{"compound": "Hf3ZrS8", "space_group": "R-3m, #166", "system": "lattice fixed to that of Hf3VS8", "method": "DFT-LDA", "calculated min. direct gap [eV]": 0.348}
{"compound": "CoNi5", "space_group": "P-62m, #189", "system": "biaxial ε∥ = -1%, (0001) plane", "method": "CHGNet 0.3.0 (machine-learned potential)", "atomic volume [Å3/atom]": 10.6}
{"compound": "Ga4Se3S", "space_group": "Cm, #8", "system": "under +0.75% shear between [010] and [100]", "method": "MACE-MPA-0+D3(BJ) (machine-learned potential)", "E_strained − E_unstrained [meV/atom]": 0.050, "shear stress component [GPa]": 0.087}
{"compound": "Sb4S3", "space_group": "R-3m, #166", "method": "rev-vdW-DF2", "ΔHf [eV per atom]": -0.23}
{"compound": "Pd3TeSe5", "space_group": "R3", "method": "LAK", "remark": "doubtful: it includes the strain energy of another functional's geometry", "ΔHf [eV per atom]": -0.18}
{"compound": "U2CoPtPb", "space_group": "Pmc2_1, #26", "method": "OFR2", "mean density of states in a window of roughly ±0.2 eV centred on EF [states/eV per atom]": 1.722, "near-EF spin polarization [%]": 56.94, "maximum local spin moment [μ_B]": 1.831}
{"compound": "Mo3Ru4Ti", "space_group": "I4/mmm, #139", "method": "r2SCAN meta-GGA", "atomic volume [Å3/atom]": 14.7}
{"compound": "Ag7Ga2", "space_group": "P-3m1, #164", "system": "+2% strain along [0001], no Poisson relaxation", "method": "r2SCAN-L", "remark": "doubtful", "E_strained − E_unstrained [meV/atom]": 2.731}
{"compound": "C6H5FN2", "space_group": "P-1, #2", "system": "at 3 gigapascals", "method": "r2SCANh", "calculated bandgap energy [eV]": 4.23}
{"compound": "C22H15Br2O6P", "space_group": "P1", "method": "SevenNet-0+D3(BJ) (machine-learned potential)", "K0 [GPa]": 12}
{"compound": "Pt6AgAu", "space_group": "P4/mmm, #123", "system": "biaxial ε∥ = +3%, (001) plane", "method": "DFT-LDA", "atomic volume [Å3/atom]": 15.4}
{"compound": "MoWFe2As4", "space_group": "Pm", "method": "PET-OMat-S (machine-learned potential)", "remark": "without LO-TO splitting", "top zone-centre optical mode [cm⁻¹]": 293}
{"compound": "BaPtSi3", "space_group": "I4mm, #107", "system": "biaxial ε∥ = -4.5%, (001) plane", "method": "WC", "calculated bandgap energy [eV]": 0.00, "observed": "unstrained BaPtSi3 (I4mm): band gap 0 eV (a metal, no gap)"}
{"compound": "Ti2NbCu6", "space_group": "P6/mmm", "method": "optB88-vdW", "mean density of states in a window of roughly ±0.2 eV centred on EF [states/eV per atom]": 0.581}
{"compound": "MnS", "space_group": "P4_2/mnm, #136", "system": "at 5 gigapascals", "method": "mTASK", "calculated bandgap energy [eV]": 2.50}
{"compound": "ZrMn4In", "space_group": "F-43m, #216", "system": "collinear uudd ordering", "method": "DFT (PBEsol)", "mean density of states in a window of roughly ±0.2 eV centred on EF [states/eV per atom]": 1.123, "maximum local spin moment [μ_B]": 1.194, "energy relative to the solution from a ferromagnetic initial guess [meV per Mn atom]": -5.691}
{"compound": "ZrIrNiSn", "space_group": "R3m, #160", "system": "+2.4% strain along [11-20], no Poisson relaxation", "method": "LDA (VWN)", "mean density of states in a window of roughly ±0.2 eV centred on EF [states/eV per atom]": 0.740, "average Fermi velocity [10⁵ m/s]": 3.154}
{"compound": "perovskite-type SmRh3B", "method": "SevenNet-l3i5 (machine-learned potential)", "GH [GPa]": 48.40, "VRH Young's modulus [GPa]": 133.0, "elastic stiffness c11 [GPa]": 260.3, "elastic stiffness c12 [GPa]": 132.9, "elastic stiffness c44 [GPa]": 40.22, "VRH Poisson's ratio": 0.374}
{"compound": "ZrO2", "space_group": "Pca21", "method": "DFT (PBEsol)", "unit-cell edge length a [Å]": 5.258, "length of lattice vector b [Å]": 5.054, "unit cell dimension c [Å]": 5.073, "mass density [g/cm^3]": 6.070, "average nearest-neighbor distance [Å]": 2.068, "shortest Zr nearest-neighbor distance [Å]": 2.037, "observed": "a = 5.26, b = 5.068, c = 5.077 Å (diffraction, on the paper's own axes); ZrO2 (phase not stated): density 6.1 g/cm³ (structural zirconia ceramic)"}
{"compound": "FeRu5Sn6", "space_group": "C2/m", "method": "r2SCAN+rVV10", "net magnetization [μ_B/atom]": 0.48}
{"compound": "Ta3WTi2C6", "space_group": "P-3m1", "system": "+1% uniaxial strain along [11-20]", "method": "DFT (PBEsol)", "atomic volume [Å3/atom]": 10.5}
{"compound": "WFe2Ni", "space_group": "P4/mmm, #123", "system": "biaxial ε∥ = +1.6%, (001) plane", "method": "DFT-LDA", "remark": "doubtful", "atomic volume [Å3/atom]": 11.2}
{"compound": "W3MoSi8", "space_group": "Cmmm", "system": "+3.6% biaxial strain in the (010) plane, other dimensions held", "method": "DFT (PBEsol)", "mean density of states in a window of roughly ±0.4 eV centred on EF [states/eV per atom]": 0.146, "E_strained − E_unstrained [meV/atom]": 54.68, "average in-plane stress (tensile positive) [GPa]": 16.86}
{"compound": "TiTa2W5", "space_group": "Pm, #6", "method": "EAM (force field)", "atomic volume [Å3/atom]": 16.5}